Simulation summary

- Sr2NiMoO6 (space group I4/m), +3% uniaxial strain along [100]: r2SCAN meta-GGA length of lattice vector c 7.840 Å, theoretical density 5.739 g cm⁻³, average nearest-neighbor distance 2.070 Å, d_min(Sr–first shell) 2.630 Å, longest Sr bond length in the first coordination shell 2.960 Å [measured: unstrained Sr2NiMoO6 (I4/m): a = 5.54, c = 7.89 Å]
- TaNbCN (space group R3m), +4.5% shear strain between [1-100] and [0001]: DFT (PBE) average nearest-neighbor distance 2.171 Å, d_min(Nb–first shell) 2.173 Å, longest Nb bond length in the first coordination shell 2.380 Å
- ordered W₀.₇₅Mo₀.₂₅O₃ (space group #107), at 6 GPa: r2SCAN meta-GGA (remark: doubtful) orientationally averaged effective hole mass (harmonic average) 1.598 mₑ
- platinum nickel germanide (PtNiGe₂) (space group #14), -3.6% uniaxial strain along [001]: DFT (PBEsol) cell volume per atom 14.5 Å³ per atom